Calculated properties

L12 Pd3Sn [Pm-3m], -0.75% (111) biaxial strain | LDA | cell volume per atom: 15.1 Å³/atom [measured: unstrained Pd3Sn (Pm-3m): volume 15.71 Å³/atom (diffraction)]